First-principles data

When NbMo3S8 [P-6m2] (-3% biaxial strain in the (0001) plane) is calculated with PBE+D3(BJ), the V/N is 16.7 Å^3/atom.
We ran PBE on δ-WN [P$\bar{6}$m2] (+1.5% axial strain along [11$\bar{2}$0] at fixed cross-section) and found that its DOS near E$_{F}$ (about ±0.2 eV) is 0.527 states/eV per atom, its mean carrier speed at the Fermi energy is 6.859 10⁵ m/s, its strain energy is 4.440 meV/atom and its axial stress under uniaxial loading (tensile positive) is 9.002 GPa.
When Co3S4 [Fd-3m] is calculated with PBE, the V/N is 14.3 Å^3/atom. As measured, it has a volume of 14.84 Å³/atom (diffraction).
We ran PBE on RuRhCo$_{2}$ intermetallic [Cm] (under biaxial strain of -2% in the (010) plane) and found that its unit-cell edge length a is 9.286 Å, its unit cell dimension b is 2.697 Å, its cell length c is 4.394 Å, its mass per unit volume is 11.00 g/cm3, its nearest-neighbor distance averaged over all atoms is 2.510 Å and its minimum first-shell coordination distance d$_{min}$ of Co is 2.484 Å.
When Li$_{3}$Ni$_{3}$TeO$_{8}$ [R$\bar{3}$m] is calculated with r²SCAN, the DOS near E$_{F}$ (about ±0.4 eV) is 0.195 states/eV per atom, the spin polarisation near the Fermi level is 91.99 % and the largest local spin magnetic moment μ$_{spin}$ is 1.428 Bohr magnetons.
We ran PBE on ordered Hf$_{0.75}$Zr$_{0.25}$O$_{2}$ [I$\bar{4}$2m] and found that its lowest zone-centre optic mode frequency (negative when imaginary) is 37.32 cm^-1.
When zinc-blende GaBi [F-43m] is calculated with PBEsol+D3(BJ), the V/N is 30.5 Å^3/atom.
When In2Cd [I4/mmm] is calculated with LDA (remark: doubtful), the mean carrier speed at the Fermi energy is 12.44 10⁵ m/s.
When titanium niobium tantalum silicide (TiNb$_{2}$TaSi$_{4}$) [Pmm2] (uniaxially strained by -1% along [100]) is calculated with PBE, the calculated bandgap is 0.00 eV.
We ran PBE on CuH2AsO4 [Pna21] (-0.5% uniaxial strain along [010]) and found that its strain energy is 0.030 meV/atom and its axial stress under uniaxial loading (tensile positive) is -0.118 GPa.
When lithium hafnium molybdenum oxide (Li$_{2}$HfMoO$_{6}$) [R3] (under biaxial strain of -0.8% in the (0001) plane) is calculated with revPBE, the V/N is 11.9 Å^3/atom.
We ran PBE on Cu$_{2}$In$_{2}$SSe$_{3}$ [C2] and found that its mass per unit volume is 5.305 g/cm3, its nearest-neighbor distance averaged over all atoms is 2.422 Å, its unit-cell edge length a is 13.02 Å, its unit cell dimension b is 5.794 Å, its cell length c is 5.798 Å and its ∠(a, c) of the conventional cell is 116.4 deg.
When ordered AlAs$_{0.2}$Sb$_{0.8}$ [R3m] (under biaxial strain of -2% in the (0001) plane) is calculated with PBEsol, the strain energy is 8.738 meV/atom and the average in-plane stress (tensile positive) is -2.531 GPa.
When bismuth bromide (Bi$_{7}$Br$_{3}$) [C2/m] (under an applied pressure of 2 GPa) is calculated with PBEsol, the unit-cell edge length a is 17.55 Å, the unit cell dimension b is 4.988 Å, the cell length c is 7.319 Å, the mass per unit volume is 9.057 g/cm3, the nearest-neighbor distance averaged over all atoms is 2.983 Å and the minimum first-shell coordination distance d$_{min}$ of Br is 2.866 Å.
When rhenium molybdenum oxide (Re$_{2}$MoO$_{9}$) [P4/mmm] is calculated with CHGNet 0.3.0 (machine-learned potential), the lowest zone-centre optic mode frequency (negative when imaginary) is -123.4 cm^-1.
When FePt$_{2}$Ni$_{9}$ intermetallic [Cmmm] (under biaxial strain of +4.5% in the (001) plane) is calculated with PBE, the total magnetic moment per atom is 0.80 μB per atom.
When B$_{4}$N$_{3}$P [Pmm2] is calculated with r²SCAN (remark: doubtful), the hole effective mass m$_{h}$* harmonically averaged over directions is 0.416 m₀.
We ran LDA+U on manganese nickel fluoride (MnNi$_{3}$F$_{8}$) [P2/m] (under biaxial strain of -1.6% in the (001) plane) and found that its largest local spin magnetic moment μ$_{spin}$ is 4.620 Bohr magnetons.
We ran HSE06 on FePb$_{2}$SbO$_{6}$ [P4/mmm] (under an applied pressure of 4 GPa) and found that its largest local spin magnetic moment μ$_{spin}$ is 4.244 Bohr magnetons.
When Pt2Mo-type VNi2 [Immm] is calculated with r²SCAN, the lowest zone-centre optic mode frequency (negative when imaginary) is 189.3 cm^-1.
We ran LDA on an isolated sheet of Hf$_{3}$SSe$_{5}$ and found that its ionisation energy is 5.66 eV.
When lead mercury telluride (PbHgTe$_{2}$) [P3m1] is calculated with PET-MAD-S 1.6+D3(BJ) (machine-learned potential), the V/N is 40.5 Å^3/atom.
When CuAu-ordered AgInSe2 [P-4m2] (+3% biaxial strain in the (110) plane) is calculated with r2SCAN+rVV10, the V/N is 27.8 Å^3/atom. Experimentally, unstrained AgInSe2 (I-42d) has a volume of 27.27 Å³/atom (diffraction).
We ran PBE+D3 on barium copper thallium oxide (Ba$_{2}$CuTlO$_{5}$) [P4/mmm] (biaxially strained by +3% in the (001) plane, cell otherwise fixed) and found that its calculated bandgap is 0.00 eV.